| Compound | Space group | Case | Method | Computed band gap [eV] | lab value |
|---|---|---|---|---|---|
| Al3B2P4Sb | R3m | fixed Al3B2As4Sb cell | DFT (r2SCAN) | 0.00 | - |
| GaTlLi2Se4 | I-4 | - | GW (G₀W₀@PBEsol) | 2.25 | - |
| ordered Ba0.5Sr0.5SnN2 | I-4 | under uniaxial strain of -1% in the [110] direction | DFT (PBEsol) | 1.25 | - |
| SrBaSeSO8 | P3m1 | under biaxial strain of -1% in the (10-10) plane | hybrid DFT (HSE06) | 6.24 | - |
| ordered In0.6Al0.4Sb | I-4m2 | - | mBJ | 0.90 | - |
| LaLi2KAs2 | C2/m | - | HSEsol+SOC | 1.31 | - |
| CdK2SiS3Te | Cm | fixed Ag2CdSiS3Te cell | DFT (r2SCAN) | 1.70 | - |
| Zn6Pd3TiZr2 | Imm2 | - | AM05 | 0.00 | - |
| Cu2Hf | P6/mmm | - | r2SCAN+SOC | 0.00 | - |
| Ga2HgS2Se2 | C2 | strained +1.5% in shear between [100] and [010] | DFT (LDA) | 1.09 | - |
| Pd3NiNb4Hf4 | I4mm | - | HISS | 0.00 | - |
| ordered In0.5Al0.5Se | Pnma | - | hybrid DFT (HSE06) | 1.33 | - |
| RhRuZrSc | F-43m | - | AM05 | 0.00 | - |
| LuCsO2 | P63/mmc | fixed RbLuO2 cell | hybrid DFT (HSE06) | 4.06 | - |
| Zn2BeS2Te | P3m1 | - | mBEEF | 1.19 | - |
| K2GeH6 | P-3m1 | fixed K2SiH6 cell | DD-RSH-CAM | 2.96 | - |
| Rh2As | Fm-3m | - | HSE12 | 0.00 | - |
| MoVS4 | Pm | fixed ZrMoS4 cell | HSE06+D3(BJ) | 0.00 | - |
| Ca6Te2S3Se | C2 | fixed Sr6Te2S3Se cell | hybrid DFT (HSE06) | 3.01 | - |
| Al2GaBN4 | I-42m | pressure: 3 GPa | rMS-RPBEl | 3.34 | - |
| half-Heusler MgLiSb | - | fixed LiMgBi cell | PBE0@PBE | 2.35 | - |
| Al3Cu2Ta | P4/mmm | fixed TaCu2Zn3 cell | hybrid DFT (HSE06) | 0.00 | - |
| MoNbTa4C3 | P3m1 | - | N12 | 0.00 | - |
| Al2AuAgS4 | I-4 | - | B1WC | 2.42 | - |
| RhKO2 | P-3m1 | - | hybrid DFT (HSE06) | 3.42 | - |
| AlB2-type ScB2 | P6/mmm | -1.5% uniaxial strain along [0001] | hybrid DFT (HSE06) | 0.00 | unstrained ScB2 (P6/mmm): band gap 0 eV (a metal, no gap) |
| CaNaSb | F-43m | fixed NaCaAs cell | r2SCAN50 | 4.12 | - |
| In4NAs3 | P3m1 | fixed In4NP3 cell | hybrid DFT (HSE06) | 0.00 | - |
| Ca3SiO | Imma | under uniaxial strain of -2.4% in the [010] direction | DFT (LDA) | 0.00 | unstrained Ca3SiO (Imma): band gap 0.87 eV (powder, diffuse reflectance) |
| ordered Hf0.75Ti0.25N | Cmmm | - | r2SCAN+rVV10 | 0.00 | - |
| CdZn2Pt6Rh3 | C2/m | - | hybrid DFT (HSE06) | 0.00 | - |
| Be2Si2P3Bi | C2 | - | DFT (r2SCAN) | 0.65 | - |